First-principles data

According to DFT (r2SCAN), MgY2Pd3 [No. 123] has a heat of formation of -0.83 eV per atom.

As measured, unstrained PbO (Pbcm) has a refractive index of 2.61 (mineral optics). According to rev-vdW-DF2, massicot (PbO) ([010] axis strained by +2%, remaining dimensions unchanged) has an onset energy of strong light absorption (abs. coeff. 10/μm) of 2.581 eV, a reflectance (589 nm) of 26.85 %, a refractive index at 589 nm of 3.151, a k (589 nm) of 0.012, a refractive index at 193 nm of 1.694 and a k (193 nm) of 1.662.

At the DFT (PBEsol) level, Hf8NiCo3 [No. 123] ((001) plane strained biaxially by +0.75%) shows a magnetization M of 0.09 μ_B/atom.

At the DFT (PBEsol) level, TiRuCoCu [No. 47] shows a mass density of 9.092 g/cm^3, a mean NN distance of 2.559 Å, an a-axis lattice constant of 3.548 Å, a lattice constant b of 3.689 Å, a unit cell dimension c of 3.788 Å and a mean bond length between the Ru site and its 12 nearest neighbours of 2.599 Å.